When trigonal MoWS3Se [P3m1] (-3% biaxial strain parallel to (0001)) is calculated with PBE+D3(BJ), the static relative permittivity is 12.8.
We ran LDA on cubic TaC and found that its B_0 is 361 GPa. Measurements on it find a bulk modulus of 344 GPa (room-temperature experiment of Brown et al. 1966).
When orthorhombic Sn2CdMgO6 [Pmn21] (-1.5% biaxial strain parallel to (001)) is calculated with GGA-PBEsol, the average volume per atom is 11.4 A^3/atom.
When cubic PtScSb [F-43m] (lattice fixed to that of ScNiSb) is calculated with GGA-PBE (remark: without LO-TO splitting), the top zone-centre optical mode is 276 cm-1.
When Ag3BO3 [R-3c] (+1.5% biaxial strain in the (0001) plane, other dimensions held) is calculated with PET-OMAD-S (machine-learned potential) (remark: doubtful: it relaxed to a cell whose proportions differ from the given one's by over 8%), the E(ε) − E(0) is 5.139 meV per atom and the ⟨σ_∥⟩ (tension positive) is 4.051 GPa.
We ran GGA-PBE on LiGaTe2 [R3m] (remark: doubtful) and found that its c44 is 7.88 GPa, its Poisson's ratio ν_H in the Hill approximation is 0.344, its longitudinal sound velocity v_l (polycrystalline) is 2.816 km/s, its transverse sound velocity v_t of the polycrystalline aggregate is 1.373 km/s and its Debye temperature derived from elastic moduli is 146.8 K.
We ran LDA on monoclinic Al7As3Sb4 [Cm] (remark: doubtful: it includes the strain energy of another functional's geometry) and found that its E_f is -0.28 eV per atom.
We ran PW91 on Pt2GeSi [Pmc21] (-1% biaxial strain in the (001) plane) and found that its DOS within ~0.2 eV of E_F is 0.232 states/eV per atom.